Computed values

formula, symmetry, system, functional, result, measured
TiV2O7, "Pa-3, cubic", -, HSE06, theoretical smallest direct gap 3.45 eV, -
Zr2GeAsTe2, P-4m2, -, r2SCAN+rVV10, formation energy per atom -0.98 eV/atom, -
HgCdTe2, R3m, -, HSE06, formation energy per atom -0.44 eV/atom, -
ordered Mg0.8Cd0.2Te, "P3m1, trigonal", -, HSE06, net magnetization 0.00 μB per atom, -
BaSn2P2, "R-3m, rhombohedral", -, r2SCAN+rVV10, theoretical VBM–CBM gap 0.06 eV, -
Ti2ReB2, "P4/mbm, tetragonal", -, r²SCAN, mean atomic volume 11.1 Å3/atom, volume = 11.09 Å³/atom (diffraction)
In2Te, P-3m1, -, HSE06+D3, mean atomic volume 28.6 Å3/atom, -
ZnNiGe2O6, R3, -, r2SCAN+U, G-modulus 87 GPa; E-modulus 229 GPa, -
Zn4Te3S, P-43m, -, r²SCAN, theoretical VBM–CBM gap 1.54 eV, -
Bi2CdO2Se2, "P4_2/nmc, tetragonal", -, r2SCAN+rVV10, "κL along a at 300 K (BTE, r2SCAN) 2.35 W/(m·K); κL along b at 300 K (r2SCAN, phonon BTE) 2.35 W/(m·K); κL,c(300 K) from DFT (r2SCAN) + phonon BTE 0.70 W/(m·K); phonon mean free path at which the normalized cumulative κL reaches 0.5 (BTE with r2SCAN, T = 300 K) 6.1 nm; directionally averaged lattice thermal conductivity κl at 300 K for a monoisotopic composition (Peierls–Boltzmann equation, r2SCAN) 1.81 W/(m·K); four-phonon contribution to the total scattering rate of heat-carrying phonons at 300 K (BTE, r2SCAN) 13.6 %", -
Mg6TeS5, "C2/m, monoclinic", -, HSE06, formation energy per atom -1.44 eV/atom, -
Fe2VSi, Fm-3m, (211) surface, r²SCAN, surface energy γ 2.72 J/m^2, -